{"formula": "HgCr2S4", "sg": "Fd-3m", "xc": "rev-vdW-DF2", "cell parameter a [Å]": 10.269, "lab value": "a = 10.252 Å (normal cubic spinel, 300 K, powder XRD)"}
{"formula": "A15 niobium-three-tin", "xc": "PBE", "bulk modulus B [GPa]": 164, "lab value": "bulk modulus = 154 GPa (300 K)"}
{"formula": "chalcopyrite copper gallium ditelluride", "sg": "I-42d, #122", "case": "based on the r²SCAN-rVV10 crystal structure", "xc": "an optimally tuned hybrid with spin-orbit coupling", "computed bandgap [eV]": 1.2, "lab value": "band gap = 1.24 eV (300 K, p-type)"}
{"formula": "cubic rubidium hexabromotellurate(IV)", "case": "based on the r²SCAN-rVV10 crystal structure", "xc": "PBE0", "computed bandgap [eV]": 3.0, "lab value": "optical gap = 2.07 eV (powder, UV-visible absorption edge)"}
{"formula": "B1 silver monobromide", "xc": "PBE+D3", "longitudinal sound speed cl [km s⁻¹]": 3.03, "transverse sound velocity [km s⁻¹]": 1.24, "θD [K]": 142, "lab value": "longitudinal speed of sound = 2.9 km/s, Debye temperature = 144 K (298 K, calorimetric, room temperature fit)"}
{"formula": "nickel tantalate (NiTa2O6)", "sg": "P42/mnm, #136", "xc": "PBEsol", "cell parameter a [Å]": 4.727, "c-axis lattice parameter [Å]": 8.998, "lab value": "a = 4.7, c = 9.1 Å (trirutile)"}
{"formula": "zincblende gallium monophosphide", "xc": "revPBE", "shear modulus (isotropic average) [GPa]": 50.2, "isotropic modulus of elasticity E [GPa]": 122, "Poisson's ratio (polycrystalline average)": 0.219, "C11 [GPa]": 120, "C12 [GPa]": 48.6, "C13 [GPa]": 48.6, "lab value": "shear modulus = 55.3 GPa (isotropic average of measured elastic constants), Young's modulus = 140 GPa, Poisson's ratio = 0.305 (298 K), C11 = 142 GPa (cubic, single crystal, 298 K), C12 = 63 GPa (zincblende)"}
{"formula": "HfAu", "sg": "P4/nmm, #129", "xc": "PBEsol", "cell parameter a [Å]": 3.465, "c-axis lattice parameter [Å]": 6.276, "lab value": "a = 3.46 Å (TiCu type (B11))"}
{"formula": "uranium trisilicide (USi3)", "sg": "Pm-3m, #221", "xc": "B3LYP", "spin moment at the U site [μ_B]": 1.57}
{"formula": "skutterudite PrRu4P12", "xc": "revTPSS", "C33 [GPa]": 310, "C44 [GPa]": 103, "C66 [GPa]": 103}
{"formula": "RbH2PO4", "sg": "I-42d", "xc": "LDA", "ΔEf [eV/atom]": -2.1, "lab value": "formation enthalpy = -1562.9 kJ/mol (298 K)"}
{"formula": "Nd3Ni13B2", "sg": "P6/mmm, #191", "xc": "LDA", "cell parameter a [Å]": 4.905, "c-axis lattice parameter [Å]": 10.680, "lab value": "a = 5.005, c = 10.904 Å (diffraction)"}
{"formula": "RhGa3", "sg": "P42/mnm, #136", "xc": "MACE-MPA-0 (a learned potential that was trained on PBE), at its own relaxed structure and not DFT's", "ΔEf [eV/atom]": -0.4, "lab value": "formation enthalpy = -179.6 kJ/mol (powder, high-temperature direct synthesis calorimetry)"}
{"formula": "BaFeSi4O10", "sg": "P4/ncc", "xc": "r²SCAN+rVV10", "spin moment at the Fe site [μ_B]": 3.42}
{"formula": "α-aluminum trihydride", "xc": "BEEF-vdW", "computed bandgap [eV]": 2.1, "lab value": "optical gap = 3.72 eV (powder, UV-vis diffuse reflectance absorption edge)"}
{"formula": "CaCuP2O7", "sg": "P21/c", "xc": "RPBE", "ΔEf [eV/atom]": -2.0}
{"formula": "MoOCl2", "sg": "C2/m", "xc": "r²SCAN+rVV10", "spin moment at the Mo site [μ_B]": 0.34}
{"formula": "cadmium iron oxide spinel ferrite", "xc": "vdW-DF2", "ΔEf [eV/atom]": -1.4, "lab value": "formation enthalpy = -1065 kJ/mol (298 K)"}
{"formula": "cubic iron monogermanide", "xc": "revPBE", "ΔEf [eV/atom]": -0.1}
{"formula": "(NH4)6Sb4(SO4)3F12", "sg": "P3, #143", "xc": "r2SCAN", "cell parameter a [Å]": 17.014, "c-axis lattice parameter [Å]": 7.508, "lab value": "a = 16.993, c = 7.514 Å (trigonal, single crystal, 153 K, X-ray diffraction)"}
{"formula": "Fe2Mo3O8", "sg": "P63mc, #186", "xc": "PBE0", "remark": "in its own antiferromagnetic order", "magnetic moment per atom [Bohr magnetons per atom]": 0.0}
{"formula": "LiAl(PO4)(OH)", "sg": "P-1, #2", "xc": "PBE+D3", "static dielectric constant": 7}
{"formula": "perovskite samarium scandium oxide", "xc": "PBEsol", "remark": "4f levels left out", "computed min. direct gap [eV]": 4.44, "lab value": "SmScO3 (Pnma): band gap = 5.55 eV (film, ellipsometry)"}
{"formula": "olivine-type cadmium orthogermanate", "sg": "Pnma, #62", "xc": "PBE", "cell parameter a [Å]": 11.386, "b lattice parameter [Å]": 6.676, "c-axis lattice parameter [Å]": 5.278, "lab value": "a = 11.12, b = 6.57, c = 5.19 Å (diffraction, on the paper's own axes)"}
{"formula": "Ca2AlNbO6", "sg": "P21/c, #14", "xc": "HSE06", "ΔEf [eV/atom]": -3.1}
{"formula": "cubic Laves phase TmPt2", "xc": "LAK", "ΔEf [eV/atom]": -1.1}
{"formula": "Ba5Nb4O15", "sg": "P-3m1", "xc": "r²SCAN0", "computed min. direct gap [eV]": 5.37, "lab value": "smallest direct gap = 3.9 eV (powder, diffuse reflectance)"}
{"formula": "RuGa2", "sg": "Fddd, #70", "xc": "optB88-vdW", "volume per atom [Å³/atom]": 14}
{"formula": "LiYF4", "sg": "I41/a", "xc": "MS2", "computed bandgap [eV]": 8.5, "lab value": "band gap = 10.3 eV (scheelite, single crystal)"}
{"formula": "CsDyCdSe3", "sg": "Cmcm, #63", "case": "based on the r²SCAN-rVV10 crystal structure", "xc": "LC-ωPBE", "remark": "4f levels left out", "computed bandgap [eV]": 7.8, "lab value": "band gap = 2.51 eV (single crystal, (001) face)"}
{"formula": "cubic perovskite barium metastannate", "case": "geometry optimized with r2SCAN", "xc": "B3LYP", "computed bandgap [eV]": 2.7, "lab value": "band gap = 3.1 eV (perovskite)"}
{"formula": "C54 TiSi2", "sg": "Fddd", "xc": "vdW-DF3-opt2", "volume per atom [Å³/atom]": 14, "lab value": "volume = 14.14 Å³/atom (diffraction)"}